formula; symmetry; experiment; functional; calculated band-gap energy [eV]
PbHfO3; R3m; PbHfO3 (perovskite, Pbam): band gap = 3.4 eV (optical measurement); DFT-HSE06; 4.13
Ca3Rh2Ge3; Cmcm; -; DFT-PBEsol; 0.00